Simulation summary

lanthanum copper oxyselenide (#129) by r²SCANh => energy of formation -2.3 eV per atom
Cs1 Gd1 Te3 Zn1 (#63) by HSE06 (remark: in its own antiferromagnetic order) => net moment 0.0 μB per atom
BiTaO4 (Pnna) by HSE06 => calculated band gap 4.5 eV [experimental value: BiTaO4 (phase not stated): band gap 2.7 eV]
D022 TaPd$_{3}$ (#139) by HSEsol => lattice constant a 3.858 Å, lattice constant c 7.918 Å [experimental value: a = 3.88, c = 7.978 Å (diffraction)]